| Formula | Symmetry | Case | Functional | Remark | Result | measured |
|---|---|---|---|---|---|---|
| In2 Mn1 O5 | No. 36 | - | PBE+U | - | unit-cell edge length a 3.915 Å; unit-cell parameter b 10.52 Å; lattice parameter c 10.47 Å | - |
| Ca3P2As4I4 | P3m1 | - | DFT-PBE | - | calculated density 3.529 g/cm^3; mean nearest-neighbor separation 2.601 Å; unit-cell edge length a 6.956 Å; lattice parameter c 11.11 Å; Ca-site bond distance averaged over the first neighbor shell 3.387 Å | - |
| ordered Mg0.5Zn0.5O | No. 31 | - | rigid-ion Morse (force field) | - | total energy with respect to the P3m1-ordered phase -1.080 meV atom⁻¹ | - |
| B1 Ga2 P3 | No. 44 | (001) plane strained biaxially by +1.5% | DFT-PBEsol | - | unit-cell edge length a 3.642 Å; unit-cell parameter b 11.01 Å; lattice parameter c 5.140 Å; calculated density 3.917 g/cm^3; mean nearest-neighbor separation 2.115 Å; minimum first-shell distance around Ga 2.324 Å | - |
| SbSe3 | P4/mmm | +3.6% shear strain between [001] and [100] | PET-OMat-S (machine-learned potential) | without LO-TO splitting | top zone-centre optical mode 109 cm-1 | - |
| MgCl2 | P42/mnm | -1% biaxial strain in the (001) plane | HSE06@PBE | - | theoretical minimum direct energy gap 5.987 eV | unstrained MgCl2 (R-3m): band gap 9.2 eV |
| ordered Mg0.5Zn0.5Se | No. 8 | (100) plane strained biaxially by +1.6% | DFT-r2SCAN | - | hole eff. mass (directional harmonic avg.) 0.505 m0; strain energy 3.434 meV atom⁻¹; average of the two in-plane principal stresses (tension taken as positive) 1.447 GPa | - |
| Al1 Mo2 W1 | No. 10 | (100) plane strained biaxially by +1.6% | DFT-r2SCAN | - | largest W–ligand distance in the first coordination shell 2.751 Å; ε⊥ (normal to the (100) plane) -1.123 % | - |
| As1 Co3 Mn3 P2 | No. 189 | [1-100], [11-20] shear strain component = +2.25% | PW91 | - | magnetic moment per atom 1.01 μB per atom | - |
| Mo | Im-3m | at 4 GPa | DFT-r2SCAN | - | V/N 15.4 Å^3/atom | Mo (Im-3m) at ambient pressure: volume 15.57 Å³/atom (diffraction) |
| TiSSe | - | sheet, on the lattice of SnSSe | DFT-PBE | - | IP 6.09 eV | - |
| N2 Sr1 Zn2 | No. 164 | - | DFT-PBEsol | - | calculated density 6.218 g/cm^3; mean nearest-neighbor separation 2.214 Å; unit-cell edge length a 3.504 Å; lattice parameter c 6.187 Å; mean bond length between the N site and its 4 nearest neighbours 2.128 Å | - |
| Ba1 K2 O4 Sn1 | No. 12 | (100) plane strained biaxially by +3.6%, remaining dimensions unchanged | HSE06@PBE | - | theoretical minimum direct energy gap 3.132 eV | - |
| NiAs-type nickel bismuthide | No. 194 | (11-20) plane strained biaxially by -1.6% | DFT-PBEsol | - | unit-cell edge length a 4.075 Å; lattice parameter c 5.086 Å; calculated density 11.96 g/cm^3; mean nearest-neighbor separation 2.609 Å; minimum first-shell distance around Ni 2.543 Å; largest Ni–ligand distance in the first coordination shell 2.701 Å | unstrained NiBi (NiAs type, P63/mmc): a = 4.07, c = 5.36 Å (composition may deviate from nominal) |
| ordered HgS0.5Se0.5 | No. 156 | (0001) plane strained biaxially by +3% | SevenNet-0 (machine-learned potential) | - | strain energy 10.50 meV atom⁻¹; average of the two in-plane principal stresses (tension taken as positive) 1.881 GPa | - |
| I1 P1 W1 | - | 2D sheet, cell parameters taken from WPBr | DFT-r2SCAN | - | theoretical energy band gap 0.20 eV | - |
| Hf8 N5 | No. 115 | - | DFT-PBEsol | - | V/N 13.9 Å^3/atom | - |
| Fe2 O6 Pb1 Sn1 | No. 146 | uniaxial strain ∥ [0001]: -2.4% | PBE+U | - | magnetic moment per atom 0.00 μB per atom | - |
| Ag2YInS4 | I-4 | - | DFT (LDA) | - | formation energy -0.85 eV per atom | - |
| Al2 B3 Ga1 N6 | No. 38 | - | PET-OMAD-S+D3(BJ) (machine-learned potential) | without LO-TO splitting | top zone-centre optical mode 1382 cm-1 | - |
| Ba2 O6 Pb1 Sn1 | No. 123 | cell parameters taken from Sr2PbSnO6 | DFT-PBE | - | mean nearest-neighbor separation 2.249 Å; mean bond length between the Ba site and its 12 nearest neighbours 2.971 Å | - |
| ordered W0.5Mo0.5O3 | No. 99 | - | DFT (LDA) | doubtful: the gap is so narrow that the bands may be crossed or inverted | theoretical minimum direct energy gap 0.027 eV | - |
| Cu3 Sb4 V2 | No. 194 | uniaxial strain ∥ [1-100]: -2.25% | RPBE | - | N(E) within ~0.4 eV of EF 0.495 states/eV per atom; strain energy 4.345 meV atom⁻¹; uniaxial stress (tension positive) -3.098 GPa | - |
| Al2 Ga1 La1 O6 | No. 146 | - | MACE-MPA-0+D3(BJ) (machine-learned potential) | without LO-TO splitting | top zone-centre optical mode 735 cm-1 | - |